Calculated properties

compound, space group, system, measured, theory, remark, result
Hf3NbFe2, P4/mmm, -, -, r2SCAN meta-GGA, -, largest on-site spin moment (sphere-integrated) 1.24 Bohr magnetons
Sc2ZrNiAg2Al3, Amm2, -, -, r2SCAN meta-GGA, -, V_zz at the Sc nucleus -1.31 ×10²¹ V/m²; quadrupole asymmetry parameter for scandium 0.19; abs(C_Q) for Sc 6.95 MHz; highest Sc NQR frequency 1.48 MHz; V_zz at the Zr nucleus -1.29 ×10²¹ V/m²; quadrupole asymmetry parameter for zirconium 0.16
TiV3, P4/nmm, -, -, r2SCAN meta-GGA, -, net magnetic moment μ 0.00 μB/atom
SrZrPt2Zn2, P-3m1, -, -, r2SCAN meta-GGA, -, shear elastic modulus 25.2 GPa; Young's modulus E 68.8 GPa; Poisson's ratio 0.37; density ρ 9.35 g/cc; bulk modulus −V(∂P/∂V) 81.5 GPa; universal elastic anisotropy index 0.62
Ca2SnVO6, P21/c, 119Sn Mössbauer spectrum, -, r2SCAN meta-GGA, -, δ(Sn) relative to CaSnO3 or SnO2 0.12 mm/s; nuclear quadrupole splitting of Sn -0.69 mm/s; V_zz at the Sn nucleus 8.16 ×10²¹ V/m²; quadrupole asymmetry parameter for tin 0.33
RbTl4Cl5, Immm, -, -, r²SCAN+rVV10, -, V_zz at the Rb nucleus 0.92 ×10²¹ V/m²; quadrupole asymmetry parameter for rubidium 0.92; abs(C_Q) for Rb 2.97 MHz; highest Rb NQR frequency 1.68 MHz
SrRhGa, Pnma, -, -, r2SCAN meta-GGA, -, L* 78; a* 0.00; b* 5; chroma (C*_ab) 5
CaGa4O7, Pmn21, -, -, r2SCAN meta-GGA, -, energy separation ΔE to the next valence band 0.00 eV
Ba2Hg, I4/mmm, -, -, r²SCAN+rVV10, "metallic, and in good metals electrons carry most of the heat", ratio of bulk to shear moduli (K/G) 1.87; longitudinal sound velocity v_L 2.26 km s⁻¹; shear sound velocity 1.26 km s⁻¹; average sound velocity 1.41 km s⁻¹; Debye temperature (Θ_D) 118 K; minimum lattice contribution to the thermal conductivity 0.21 W/m·K
BaCaPd4Sn2, P-6m2, -, -, r2SCAN meta-GGA, -, σ_abs/V for a small spherical nanoparticle in water at λ = 400–700 nm 33 μm²/μm³; σ_abs/V for a small spherical nanoparticle in water at λ = 700–1350 nm 6.0 μm²/μm³
Ba2MnTeO6, Fm-3m, -, "ordered moment = 4.34 μB (for Mn, 2.1 K, neutron powder diffraction)", HSE06 hybrid DFT, -, maximum absolute local magnetic moment on Mn (atomic-sphere integration) 4.24 Bohr magnetons
CaLa2CoO6, P21/c, -, -, r²SCAN+U, -, average spin moment m_s per Co site including the moments it induces 1 Bohr magnetons
Sr2MnTiO6, Fm-3m, -, -, HSE06 hybrid DFT, -, maximum absolute local magnetic moment on Mn (atomic-sphere integration) 2.56 Bohr magnetons
C19H15NO3S, P-1, -, -, r²SCAN+rVV10, -, conduction-band effective mass 5.50 m_0
Cu3ZnF8, Cm, -, -, r²SCAN+U, -, 3d orbital population per Cu atom (occupied states) 9.1; occupied Cu 3d band center relative to the valence band maximum -2.91 eV; 3d orbital population per Zn atom (occupied states) 10; occupied Zn 3d band center relative to the valence band maximum -3.56 eV; 2p orbital population per F atom (occupied states) 5.7; occupied F 2p band center relative to the valence band maximum -3.15 eV
Pd3CuSb, P21/m, -, -, r2SCAN meta-GGA, -, (ρλ)_max (worst transport axis) 22.5 ×10⁻¹⁶ Ω m²
C16H15AgClN3, P-1, -, -, r²SCAN+rVV10, -, mean Bader basin volume V_Bader of Ag 24.6 Å³; mean Bader basin volume V_Bader of C 10.5 Å³; mean Bader basin volume V_Bader of N 11.0 Å³; mean Bader basin volume V_Bader of H 6.5 Å³; mean Bader basin volume V_Bader of Cl 33.1 Å³
AgZnAl4, C2/m, -, -, r2SCAN meta-GGA, -, formation energy from the elements 0.01 eV atom⁻¹
TlPrP2S7, P21/c, -, -, r²SCAN+rVV10, -, occupied S 3p band center relative to the valence band maximum -2.27 eV
L21 Cu2MnAl, -, -, -, r2SCAN meta-GGA, -, real part of the dielectric function at 633 nm -8.7; imaginary permittivity ε″ at 633 nm 6.6
Ba2Mg6Zn, C2/m, -, -, r2SCAN meta-GGA, -, cell volume per atom 29.6 Å³ per atom
BaMgVF6, P-31c, -, -, r²SCAN+U, -, shear elastic modulus 22.2 GPa; Young's modulus E 59.9 GPa; Poisson's ratio 0.35; density ρ 3.86 g/cc; bulk modulus −V(∂P/∂V) 65.5 GPa; universal elastic anisotropy index 1.5
TlMoBr5, P-1, -, -, r²SCAN+U+rVV10, -, conduction-band density-of-states effective mass 0.90 m_0; effective conduction band density of states (300 K) 2.2e+19 cm⁻³; CB1–CB2 separation within the CBM spin channel 0.08 eV; energy separation to the opposite-spin conduction band minimum 1.72 eV; hole effective mass m_p* 2.6 m_0; density of states effective mass of holes 2.6 m_0
Sc4Mg3Al, R-3m, -, -, r2SCAN meta-GGA, -, hyperbolic bandwidth 0.00 eV; average interband contribution to Im(ε) in the 800–2500 nm range 23
Rb4VSe4, P42/nmc, -, -, r²SCAN+rVV10, -, volume magnetization μ_0M 0.036 T
V6NiGe, Pm-3, -, -, r2SCAN meta-GGA, -, net magnetic moment μ 0.39 μB/atom
YbCuPb, P63/mmc, -, -, r2SCAN meta-GGA, -, bulk elastic modulus 58 GPa
C13H9IN2O2, P-1, -, -, r²SCAN+rVV10 shifted to the HSE06 gap, -, direct absorption edge (α = 1 μm⁻¹) 2.82 eV; calculated E_onset − E_g 0.06 eV; direct absorption edge (α = 10 μm⁻¹) 3.57 eV; 589 nm absorption coefficient due to k-conserving transitions 0.00 per μm; η_max of an ideal 0.5 μm thick solar cell (direct transitions only) 6.5 %
K2Np2PuSe6, C2/m, -, -, r²SCAN+rVV10, -, net magnetic moment μ 1.09 μB/atom
ScCu9Sn2, R-3m, -, -, r2SCAN meta-GGA, -, hyperbolic bandwidth 0.00 eV; average interband contribution to Im(ε) in the 800–2500 nm range 65
Y2RhSb, Amm2, -, -, r2SCAN meta-GGA, -, mean Bader basin volume V_Bader of Y 16.5 Å³; mean Bader basin volume V_Bader of Rh 30.6 Å³; mean Bader basin volume V_Bader of Sb 33.6 Å³
BeZnGe2As4, I-4, -, -, r2SCAN meta-GGA, -, ratio of bulk to shear moduli (K/G) 1.45; longitudinal sound velocity v_L 5.25 km s⁻¹; shear sound velocity 3.15 km s⁻¹; average sound velocity 3.48 km s⁻¹; Debye temperature (Θ_D) 375 K; minimum lattice contribution to the thermal conductivity 0.84 W/m·K